Computed values

According to revPBE+D3(BJ), CuPt-ordered In<sub>2</sub>AsSb has a formation enthalpy of -0.03 eV per atom.

At the PET-OMat-S (machine-learned potential) level, tetragonal MoO<sub>2</sub>Se [P4/mmm] (P = 10 GPa) shows a cell volume per atom of 17.0 Å³/atom.

According to DFT (PBEsol), tetragonal perovskite RuSrO<sub>3</sub> [I4/mcm] has a density of electronic states g(E) within roughly 0.2 eV on either side of the Fermi level of 0.535 states/eV per atom, a DOS spin polarization near E<sub>F</sub> of -20.10 % and a maximum local spin moment of 0.862 μB. As measured, RuSrO3 (Pnma) has an ordered moment of 1.4 μB (for Ru, at a low temperature, by neutron diffraction, on a powder).

At the DFT (PBEsol) level, monoclinic AlGa<sub>2</sub>ScN<sub>4</sub> [Pm] (under uniaxial strain of +2% in the [010] direction) (remark: doubtful) shows a m<sub>h</sub>* (harmonic average over directions) of 4.625 m_e.

According to DFT (PBE), anatase HfO<sub>2</sub> [I4<sub>1</sub>/amd] (sheared by +2.4% between the [110] and [001] axes) has a calculated energy gap of 4.65 eV. In the lab, unstrained HfO2 (phase not stated) shows a band gap of 5.8 eV (approximate).

At the PET-MAD-S 1.6+D3(BJ) (machine-learned potential) level, rhombohedral SnSiC<sub>2</sub> [R3m] shows an elastic stiffness coefficient c<sub>44</sub> of 104.0 GPa.

At the DFT (PBE) level, tetragonal Si<sub>5</sub>CGe<sub>4</sub> [I-4m2] ((001)-plane biaxial strain: -1%) shows a strain perpendicular to the (001) plane of 0.710 %.

At the DFT (PBE) level, orthorhombic Cu<sub>2</sub>Ni [Immm] shows a Fermi velocity averaged over the Fermi surface of 4.775 10⁵ m/s.

According to LAK, tetragonal HfZrPb<sub>2</sub>O<sub>6</sub> [I4mm] has a m<sub>h</sub>* (harmonic average over directions) of 0.644 m_e.

At the DFT (PBE) level, SrFe2P4O14 [P-1] (spins alternating (001) planes) shows a volumetric mass density of 3.365 g cm⁻³ and a mean nearest-neighbour distance of 1.625 angstrom.

At the HSE06 hybrid DFT level, orthorhombic TiZrSrBaO<sub>6</sub> [Pmm2] (+1.5% strain along [001], no Poisson relaxation) shows a calculated energy gap of 3.96 eV.

At the MACE-MPA-0+D3(BJ) (machine-learned potential) level, monoclinic In<sub>6</sub>ZnSiN<sub>8</sub> [Pm] shows a softest optical mode frequency at q = 0 (negative if unstable) of 61.08 cm⁻¹.